When BaTiO3 (P4mm) at ambient pressure is measured, the smallest direct gap is 3.05 eV (298 K, optical absorption). At the PBEsol level, rhombohedral BaTiO₃ (at a pressure of 10 GPa) (remark: doubtful: two programs disagree under PBEsol) shows a calculated min. direct gap of 1.908 eV. According to HSE06, beta-WSi₂ (uniaxial strain ε = +0.5% along [11̄00]) has a calculated min. direct gap of 1.162 eV. At the HSE06 level, CaTi2O4-type MgAl₂O₄ shows a calculated min. direct gap of 7.176 eV. When unstrained BaTa2O6 (tetragonal, P4/mbm) is measured, the band gap is 3.8 eV. According to DD-r2SCANH, BaTa₂O₆ (P3̄1m) ((0001) biaxial strain, ε = -0.8%) has a calculated min. direct gap of 7.270 eV. At the HSE06 level, In₃Ga₅Sb₈ (R3m) shows a calculated min. direct gap of 0.211 eV. According to r2SCAN+SOC, B₃AlP₃As (Amm2) (at a pressure of 1.5 GPa) (remark: doubtful: the gap is so narrow that the bands may be crossed or inverted) has a calculated min. direct gap of 0.401 eV. Measurements on BN (hexagonal (layered), P63/mmc) find a smallest direct gap of 6.42 eV (film, 300 K, photocurrent excitation spectroscopy). At the DD-PBE0 level, BN (Fmm2) ((010) biaxial strain, ε = +1%) shows a calculated min. direct gap of 6.483 eV. At the evGW0@r2SCAN level, BaSr2ZrSn2O9 (P3m1) shows a calculated min. direct gap of 5.597 eV. According to HSE03, B₃Al₂As₄Sb (R3m) has a calculated min. direct gap of 0.780 eV and a m_h* (harmonic average over directions) of 0.296 m0. According to SOGGA, AlB₂N₃ (I4̄m2) ((001) biaxial strain, ε = +0.5%) has a calculated min. direct gap of 3.285 eV. At the HSE06 level, Heusler HfRu₂Sn (remark: doubtful) shows a calculated min. direct gap of 0.450 eV. According to HLE17, SrPbHf₂O₆ (Imm2) has a calculated min. direct gap of 4.376 eV. According to PBEsol+D3, Mg5S4Se (R3m) has a calculated min. direct gap of 2.738 eV. According to HSE06, CsAcSeTe (R3m) has a calculated min. direct gap of 3.054 eV. At the GLLB-SC level, Mg₂HfZrN₄ (P2/m) ((010) biaxial strain, ε = +1.2%) shows a calculated min. direct gap of 2.585 eV. At the rSCAN level, HgZn2SeTe2 (Imm2) (+1% uniaxial strain along [010], other dimensions held) shows a calculated min. direct gap of 0.587 eV.